{"compound": "BeCu2ZrS4", "space_group": "I-42m", "method": "SevenNet-0 (machine-learned potential)", "ΔHf [eV per atom]": -0.81}
{"compound": "Pt5InGe", "space_group": "P4/mmm", "system": "+1.5% biaxial strain in the (001) plane", "method": "HSE", "calculated Eg [eV]": 0.00}
{"compound": "C6Br4O6Ru2", "space_group": "C2/m", "system": "+1.2% shear strain between [100] and [010]", "method": "HSE06+D3", "remark": "doubtful", "hole effective mass (harmonic mean over directions) [m₀]": 5.053}
{"compound": "Nb3Au", "space_group": "P4/nmm", "method": "r²SCAN", "V/N [Å³/atom]": 17.9, "experiment": "Nb3Au (Pm-3n): volume 17.66 Å³/atom (diffraction)"}
{"compound": "CoNi4Ag3", "space_group": "P4mm", "method": "v2-sregTM", "calculated Eg [eV]": 0.00}
{"compound": "Ga5P2AsSb2", "space_group": "I-4m2", "method": "GGA-PBEsol", "V/N [Å³/atom]": 23.8}
{"compound": "FeIr2Rh", "space_group": "I-4m2", "method": "HSE", "total magnetic moment per atom [Bohr magnetons per atom]": 0.98}
{"compound": "Mg4Pt2GaSn", "space_group": "P-6m2", "method": "r²SCAN", "lattice parameter a [Å]": 4.490, "c [Å]": 8.534, "crystallographic density Dx [g/cc]": 7.530, "nearest-neighbor distance averaged over all atoms [Å]": 2.676, "minimum first-shell distance around Pt [Å]": 2.593, "first-shell Pt bond distance (max.) [Å]": 3.008}